compound  symmetry  system  expt.  method  remark  calculated band gap [eV]
AuIn₄Ni₇  P6̄m2  -  -  DFT (PBEsol)  -  0.00
cesium telluride  P6₃/mmc  -  Cs2Te (Pnma): band gap 3.2 eV (p-type)  HSE06@PBE  -  2.65
ordered Ca₀.₅Sr₀.₅ZrO₃  Cmmm  -  -  HSE06@PBE  -  5.17
GaSeTeTl  R3m  -  -  HSE06 hybrid DFT  -  0.51
niobium dioxide  C2/m  -  NbO2 (I41/a): band gap 0.88 eV  DFT (PBE)  -  0.00
AlAs₂Ga₂Sb  Cm  -  -  PBE0@PBE  -  1.81
Ta2PdS6  C2/m  +3% uniaxial strain along [010]  Ta2PdS6 (C2/m): band gap 0.82 eV (nanostructure, 3 layers)  r2SCAN meta-GGA  doubtful: so small a gap may close between the k-points  0.06
silica  Cc  -  SiO2 (quartz, P3121): band gap 9.0 eV (approximate)  HSE06 hybrid DFT  -  7.33
AlLu₂O₆Sc  I4/m  at 9 GPa  -  DFT (PBE)  -  3.64
AsBiSe₂Te  R3m  on the lattice of BiSbSe2Te  -  r2SCAN+D3(BJ)  -  0.53
ordered Mo₀.₅W₀.₅S₁.₅Se₀.₅  -  freestanding sheet  -  DFT (PBEsol)  -  1.68
MgGaCH  P4/mmm  -  -  DFT (PBEsol)  -  0.00